Crystal	Space group	Theory	Remark	Result	experimental value
rhombohedral CrVO$_3$	R32	r2SCAN+U	-	max. atomic moment 2.45 μB; saturation magnetization 0.00 T; min(E$_{non}$-FM) − E$_{FM}$ -21 meV per magnetic atom	-
LiFe2OF5	C2	PBE+U	-	max. atomic moment 3.77 μB; saturation magnetization 0.00 T; min(E$_{non}$-FM) − E$_{FM}$ -224 meV per magnetic atom	-
YbVO4	I41/amd	r²SCAN	-	max. atomic moment 0.96 μB; min(E$_{non}$-FM) − E$_{FM}$ 2 meV per magnetic atom	-
tetragonal SrTi$_2$Sb$_2$O	P4/mmm	r²SCAN	-	max. atomic moment 0.46 μB; saturation magnetization 0.00 T; absolute spin polarisation at the Fermi level 0.0 %; min(E$_{non}$-FM) − E$_{FM}$ -26 meV per magnetic atom	-
tetragonal Hf$_3$WCo$_2$	P4/mmm	r²SCAN	-	max. atomic moment 1.36 μB; saturation magnetization 0.18 T; absolute spin polarisation at the Fermi level 18 %; min(E$_{non}$-FM) − E$_{FM}$ 6 meV per magnetic atom	-
cubic CrFeCoAl	F-43m	r²SCAN	-	max. atomic moment 2.26 μB; saturation magnetization 0.49 T; absolute spin polarisation at the Fermi level 82 %	CrFeCoAl (alloy, Pm-3m): saturation moment per atom 0.5 μB (SQUID magnetometry at 8 K)
triclinic Ca$_2$NiSbO$_6$	P-1	r2SCAN+U	the magnetic order is undecided	max. atomic moment 1.10 μB; saturation magnetization 0.10 T; min(E$_{non}$-FM) − E$_{FM}$ 1 meV per magnetic atom	-
triclinic NiAlF$_6$	P-1	r2SCAN+U	-	max. atomic moment 0.97 μB; saturation magnetization 0.00 T; min(E$_{non}$-FM) − E$_{FM}$ -2 meV per magnetic atom	-
hexagonal Li$_2$CrH$_6$	P-62m	r²SCAN	-	max. atomic moment 1.49 μB; saturation magnetization 0.00 T; min(E$_{non}$-FM) − E$_{FM}$ -22 meV per magnetic atom	-
1T-CrTe$_2$	-	r²SCAN	the magnetic order is undecided	max. atomic moment 2.99 μB; saturation magnetization 0.37 T; absolute spin polarisation at the Fermi level 28 %; min(E$_{non}$-FM) − E$_{FM}$ 2 meV per magnetic atom	saturation moment per atom 0.7 μB (magnetisation)
monoclinic Y$_2$Co$_{17}$C	C2/m	r²SCAN	-	max. atomic moment 1.99 μB; saturation magnetization 1.36 T; absolute spin polarisation at the Fermi level 57 %; min(E$_{non}$-FM) − E$_{FM}$ 97 meV per magnetic atom	-
orthorhombic CsMoF$_4$	Immm	r²SCAN	-	max. atomic moment 1.11 μB; saturation magnetization 0.00 T; min(E$_{non}$-FM) − E$_{FM}$ -168.1 meV per magnetic atom	-
tetragonal CrVWO$_6$	P4$_2$nm	r2SCAN+rVV10	-	max. atomic moment 2.36 μB; saturation magnetization 0.00 T; min(E$_{non}$-FM) − E$_{FM}$ -11 meV per magnetic atom	-
cubic GdAu$_3$	Pm-3m	r²SCAN	-	max. atomic moment 7.07 μB; saturation magnetization 0.00 T; absolute spin polarisation at the Fermi level 0.0 %; min(E$_{non}$-FM) − E$_{FM}$ -8 meV per magnetic atom	-
HgCo3O6	C2/m	r2SCAN+U	-	max. atomic moment 1.08 μB; saturation magnetization 0.00 T; min(E$_{non}$-FM) − E$_{FM}$ -5 meV per magnetic atom	-
antiperovskite Co$_3$PdN	-	r²SCAN	-	max. atomic moment 1.74 μB; saturation magnetization 1.21 T; absolute spin polarisation at the Fermi level 82 %; min(E$_{non}$-FM) − E$_{FM}$ 91 meV per magnetic atom	Co3PdN (Pm-3m): ordered moment 1.2 μB (film, for Co, magnetometry)